According to r2SCAN meta-GGA, Pb4S2SeTe (space group I-4m2) has a ρ_calc of 7.720 g cm⁻³, an average nearest-neighbor distance of 2.986 angstrom, a lattice parameter a of 6.200 angstrom, a c-axis length of 12.30 angstrom and a Pb-site bond length averaged over the 6 nearest neighbours of 3.094 angstrom. According to DFT (PBEsol), In2PAs (space group R3m) (-1.5% biaxial strain in the (0001) plane) has a cell volume per atom of 26 Å³/atom. At the r2SCAN meta-GGA level, a freestanding sheet of TaSe₂ (under an in-plane biaxial strain of +2%) shows a DOS near EF (about ±0.2 eV) of 0.806 states/eV per atom, a strain energy per atom of 11.95 meV/atom and an average in-plane stress (tensile positive) of 2.660 N/m. At the DFT (PBEsol) level, a freestanding sheet of PbSe shows a frequency of the lowest Γ-point optical mode (negative values denote imaginary frequencies) of 34.94 cm⁻¹. At the DFT (PBEsol) level, GeSi₂O₆ (space group C222) ((001) biaxial strain, ε = -0.5%) shows a lattice parameter a of 5.117 angstrom, a length of lattice vector b of 9.003 angstrom, a c-axis length of 5.704 angstrom, a ρ_calc of 2.841 g cm⁻³, an average nearest-neighbor distance of 1.629 angstrom and a minimum first-shell distance around Si of 1.613 angstrom. At the RPBE level, ordered Ga₀.₇₅Al₀.₂₅N (space group P4̄3m) shows a frequency of the lowest Γ-point optical mode (negative values denote imaginary frequencies) of 182.6 cm⁻¹. According to r2SCAN meta-GGA, Ag₃Sb (space group Pmm2) (uniaxial [001] strain of -1%) has a maximum first-shell bond length around silver of 3.307 angstrom and an average strain perpendicular to the loading direction of 0.410 %. At the DFT (PBEsol) level, PdNi₃GeSi₃ (space group Pm) shows a ρ_calc of 7.091 g cm⁻³, an average nearest-neighbor distance of 2.318 angstrom, a lattice parameter a of 5.322 angstrom, a length of lattice vector b of 3.364 angstrom, a c-axis length of 5.747 angstrom and an interaxial angle β in the conventional cell of 90.35 deg. According to DFT (PBEsol), Sn2STe (space group Pm) (+0.75% biaxial strain in the (010) plane) has a maximum first-shell bond length around sulfur of 2.727 angstrom and a strain perpendicular to the (010) plane of -0.482 %. According to DFT (PBE), CoRh₄Fe₅ (space group P4/m) has a DOS near EF (about ±0.2 eV) of 0.901 states/eV per atom, a degree of spin polarisation around EF of -76.60 % and a largest local magnetic moment (spin contribution) of 3.209 μB. At the MACE-MPA-0 (machine-learned potential) level, BaGeO₃ (space group P6₃mc) (remark: without LO-TO splitting) shows an ω_max(Γ) of 628 cm⁻¹. At the PBE+D3 level, CdZn3O4 (space group Cm) (+1% biaxial strain in the (100) plane) shows a conduction-band effective mass of 0.09 m_e. At the PET-MAD-S 1.6 (machine-learned potential) level, NiTi (space group P21/m) (-4.5% biaxial strain in the (010) plane) shows a cell volume per atom of 13 Å³/atom. Experimentally, unstrained NiTi (P21/m) has a volume of 13.68 Å³/atom (diffraction). At the WC level, wurtzite AlSb ((0001) in-plane biaxial strain of +2.4%, no out-of-plane cell relaxation) shows a calculated lowest direct band-gap energy E_dir of 0.660 eV. Experimentally, AlSb (F-43m) has a smallest direct gap of 2.22 eV (single crystal, 300 K, p-type, electroreflectance). At the HSE06 hybrid DFT level, ScSi₂TaO₈ (space group I4̄m2) (+2% [001] uniaxial strain, lateral dimensions fixed) shows a calculated lowest direct band-gap energy E_dir of 5.357 eV. At the DFT (PBE) level, MgTe₃ (space group P4̄2₁m) shows a conduction-band effective mass of 0.20 m_e. According to PET-OMAD-S (machine-learned potential), CuPt-ordered In₀.₅Ga₀.₅As has a cell volume per atom of 26 Å³/atom. According to DFT-LDA, a sheet of NbWTe4 (+2% uniaxial strain along a shortest lattice vector) has a WF of 5.2 eV. At the r²SCAN+D3(BJ) level, Mo3WS8 (space group Imm2) (+2% biaxial strain in the (010) plane) shows a strain energy per atom of 12.34 meV/atom and a mean biaxial stress (tension positive) of 5.534 GPa. At the PET-OMAD-S (machine-learned potential) level, BeHgS₂ (space group P4/mmm) shows a formation enthalpy of -0.1 eV atom⁻¹. According to DFT (PBEsol), Sn3SeTe2 (space group P-3m1) (on the lattice of Pb3SeTe2) (remark: without LO-TO splitting) has an ω_max(Γ) of 128 cm⁻¹. At the DFT (PBE) level, a freestanding sheet of In₃ScBi₂Sb₂Te₁₂ (under an in-plane biaxial strain of -1.5%) (remark: doubtful) shows an EA of 5.0 eV. According to DFT-LDA, alpha-GaPO₄ ((0001) biaxial strain, ε = +2.4%) has a cell volume per atom of 13 Å³/atom. Experimentally, unstrained GaPO4 (P3121) has a volume of 12.60 Å³/atom (173 K, diffraction). At the PET-MAD-S 1.6 (machine-learned potential) level, ordered AlAs₀.₂₅Sb₀.₇₅ (space group P4̄m2) shows a G_VRH of 31.01 GPa, a VRH Young's modulus of 78.15 GPa, a C11 of 100.4 GPa, a C12 of 21.51 GPa, a C13 of 40.52 GPa and a C33 of 82.98 GPa.